DFT results

According to HISS, In5GaS8 [I-4, #82] (at 6 GPa) has a computed band gap of 0.00 eV.

At the DFT (r2SCAN) level, PbMgSSe [P-4m2, #115] shows a lowest optical phonon at the zone centre (negative if imaginary) of -49.14 cm⁻¹.

At the rev-vdW-DF2 level, Sn3Ge2Si [I-4m2, #119] shows a formation energy of 0.09 eV/atom.

According to DFT (r2SCAN), Nb5Ag [P4/mmm, #123] has a density of 8.800 g/cm³, a mean distance to the nearest neighbour of 2.826 Å, a lattice constant a of 3.359 Å, a lattice constant c of 9.575 Å and a mean distance from the Ag site to its 14 nearest neighbours of 3.074 Å.

According to DFT (PBEsol), La2Pd3Ge [R-3m, #166] has a lowest optical phonon at the zone centre (negative if imaginary) of 84.34 cm⁻¹.

According to hybrid DFT (HSE06), Sc2SeTe2 [R-3m, #166] (+2.25% shear strain between [1-100] and [11-20]) has a computed band gap of 0.71 eV.

According to hybrid DFT (HSE06), YPb2 [Cmcm, #63] (-0.75% biaxial strain in the (100) plane) has a volume of 28.1 Å³/atom. When unstrained YPb2 (Cmcm) is measured, the volume is 27.77 Å³/atom (diffraction).

According to rVV10, NiRe2O8 [P-3m1] (+3% biaxial strain in the (0001) plane) (remark: without LO-TO splitting) has a highest zone-center phonon of 965 cm-1.

At the DFT (LDA) level, Al4PAsSb2 [Amm2, #38] shows an electron effective mass of 0.17 m_e.

According to DFT (PBEsol), MgSc2O [R3m, #160] has a computed band gap of 0.00 eV.

At the r2SCAN+SOC level, WRu3 [Pmmn] shows a density of states within about 0.2 eV of the Fermi level of 0.963 states/eV per atom and an energy relative to the P63/mmc structure of 15.79 meV/atom.

At the DFT (PBEsol) level, Zn4Sn3GeN8 [P1, #1] (at 10 GPa) shows a computed smallest direct gap of 0.626 eV.